Simulation summary

Crystal, Symmetry, Case, expt., Method, Cell volume per atom [A^3/atom]
Ir2Ag2AlAs, "P4mm, tetragonal", -, -, PET-OMAD-S (machine-learned potential), 17
Nb4AlTe8, "F-43m, cubic", -, -, optB88-vdW, 28
Hf3Ti2CrN6, Pm, -, -, PET-OMat-S (machine-learned potential), 11
rutile titania, "P42/mnm, tetragonal", +0.5% equibiaxial strain in (001), unstrained TiO2 (P42/mnm): volume = 10.39 Å³/atom (diffraction), AM05, 10
CdZn5O6, "P3m1, trigonal", P = 16 GPa, -, GGA-PBE, 12
4H-germanium, "P63/mmc, hexagonal", +2.25% equibiaxial strain in (0001), "unstrained Ge (Fd-3m): volume = 22.64 Å³/atom (298 K, diffraction)", GGA-PBE, 25
TaSi2C3, "Imm2, orthorhombic", +3% equibiaxial strain in (001), -, rev-vdW-DF2, 12
Li2Pt, P63/mmc, -, Li2Pt (P6/mmm): volume = 13.52 Å³/atom (diffraction), GGA-PBE, 14
PtInGa, "F-43m, cubic", -, -, GGA-PBEsol, 20
CaPtO3, Cmcm, -, volume = 11.40 Å³/atom (diffraction), LDA, 11
VWS2Se2, "P-6m2, hexagonal", -, -, PBE+D3(BJ), 18
Mn3Fe3Ga2, Amm2, -, -, SevenNet-0 (machine-learned potential), 12